Calculated properties

| formula | space group | case | functional | remark | result | experimental value |
|---|---|---|---|---|---|---|
| α-PbF2 | Pnma | (010) surface, 5.8 Å film | DFT (r2SCAN) | doubtful: it includes the strain energy of another functional's geometry | E_surf 0.4 J/m2 | - |
| SnInLiO4 | Pmc2_1 | neutral V_In center, 28-atom cell, from the pure elements | DFT-LDA | doubtful: it includes the strain energy of another functional's geometry | E_f 9.4 eV | - |
| 1T-tantalum disulfide | - | - | PBE+D3(BJ) | - | a-axis lattice constant 3.328 Å; lattice parameter c 5.783 Å; crystallographic density Dx 7.337 g cm⁻³; ⟨dNN⟩ 2.466 Å; mean layer spacing 5.783 Å | a = 3.365, c = 5.853 Å (1T, subcell, modified by charge density waves), density 7.1 g/cm³ (1s, pycnometry) |
| rock salt cesium chloride (110) surface | - | 7.3 Å film | DFT (PBEsol) | - | ionization potential (IP) 5.4 eV | CsCl (Pm-3m): ionisation energy 7.71 eV (photoelectric threshold) |
| AlIn6As7 | P1 | neutral V_As center (site 2 of 7), 28-atom cell, from the pure elements | DFT (PBEsol) | - | E_f 2.3 eV | - |
| indium phosphide (InP) | - | (10-10)-oriented slab, about 10 Å thick, with Sb for the outermost P | RPBE | - | electron work function 4.7 eV | - |
| Cu3Au-type InNi3 | - | - | RPBE | doubtful: it includes the strain energy of another functional's geometry | ΔEf 0.0 eV/atom | InNi3 (P63/mmc): formation enthalpy -46.93 kJ/mol (298.15 K, experimental value quoted from Schmid) |
| ordered ZnS0.5Se0.5 | R3m | Sb_Zn center (next to 3 S and 1 Se), 1 in 14 | PW91 | - | total spin magnetic moment of the cell 1 Bohr magnetons; maximum atom-resolved spin moment 0.255 Bohr magnetons | - |
| HfNb2TiO8 | Cmm2 | - | DFT (r2SCAN) | - | DOS near EF (about ±0.4 eV) 0.378 states/eV per atom; degree of spin polarisation around EF 82.79 %; maximum atom-resolved spin moment 0.667 Bohr magnetons | - |
| GaCo2As | P2_1 | - | DFT (PBE) | - | wavenumber of the lowest-lying optical phonon at the Brillouin zone centre (negative if imaginary) 117.0 cm⁻¹ | - |
| ScGa3C3 | P-6m2 | (11-20) surface, 5.1 Å film | DFT (PBEsol) | - | E_surf 0.8 J/m2 | - |
| Al3Ga2ScN6 | Cm | neutral V_N center (site 2 of 6), 36-atom cell, from the pure elements | PET-OMat-S (machine-learned potential) | - | E_f 3.4 eV | - |
| pyrophanite (MnTiO3) | R-3 | neutral Mn vacancy, 40-atom cell | DFT (PBE) | - | average outward displacement of the defect's nearest neighbors 0.163 Å; largest host-atom relaxation distance 0.194 Å | - |
| Ag2CuSn | Pmm2 | Au substituting for Cu, 12.5% Au | DFT (PBEsol) | - | DOS near EF (about ±0.4 eV) 0.262 states/eV per atom | - |
| BiMgK (100) surface | P4/nmm | 9.7 Å film | BLYP | - | E_surf 0.3 J/m2 | - |
| W3Ge2Si4 (100) surface | C2/m | 17.8 Å film | DFT-LDA | - | E_surf 2.6 J/m2 | - |
| HfTa2C3 | Immm | B substituting for C (site 2 of 2), 16.7% B | LAK | - | DOS near EF (about ±0.4 eV) 0.243 states/eV per atom | - |
| AlNaK2P2 | Ibam | - | PET-OMat-S (machine-learned potential) | - | incompressibility 25 GPa | - |
| TiVC2 | P4/mmm | (110) surface, 8.4 Å film | DFT (PBE) | - | DOS near EF (about ±0.2 eV) 0.328 states/eV per atom | - |
| AlAg (10-11) surface | R-3m | 10.2 Å film | DFT-LDA | doubtful: it includes the strain energy of another functional's geometry | E_surf 1.1 J/m2 | - |
| Heusler TiFe2Sn | Fm-3m | - | DFT (PBEsol) | - | DOS near EF (about ±0.4 eV) 0.425 states/eV per atom | - |
| GeSi2C2Sn (11-20) surface | P3m1 | 7.0 Å film | DFT (r2SCAN) | - | E_surf 1.2 J/m2 | - |
| aluminum tantalate (AlTaO4) | Pbcn | - | HSE06@PBE | - | calculated band gap 5.3 eV | - |
| Al2Ti4CN | P-3m1 | Sn_Al center, 1 in 8 | DFT (r2SCAN) | doubtful: it includes the strain energy of another functional's geometry | substitutional energy 0.0 eV | - |
| CuAl2 | P-3m1 | - | DFT (PBE) | - | DOS near EF (about ±0.2 eV) 0.244 states/eV per atom; mean magnitude of the group velocity on the Fermi surface 10.09 10⁵ m/s | - |
| LiPdAgIn | F-43m | - | DFT (PBEsol) | - | ΔEf -0.4 eV/atom | - |
| WTiCP (11-20) surface | R3m | 4.7 Å film | DFT (PBE) | - | electron work function 4.1 eV | - |
| Cu3SbSe4 (100) surface | I-42m | 14.1 Å film | DFT (r2SCAN) | doubtful: the cell's symmetry or starting geometry may have kept it from a lower structure | DOS near EF (about ±0.2 eV) 0.523 states/eV per atom | - |
| Te2GeO6 | P2_1/c | - | DFT (PBEsol) | - | atomic volume 15 Å³/atom | volume 14.81 Å³/atom (293 K, diffraction) |
| ordered SnS0.5Te0.5 | R-3m | - | DFT (PBEsol) | - | ΔEf -0.4 eV/atom | - |
| NiPt2Fe (110) surface | Pmmm | 8.6 Å film | optB88-vdW | - | calculated band gap 0.0 eV | - |
| CuAl2-type In2Ag | - | - | DFT (PBEsol) | - | atomic volume 22 Å³/atom | volume 22.17 Å³/atom (diffraction) |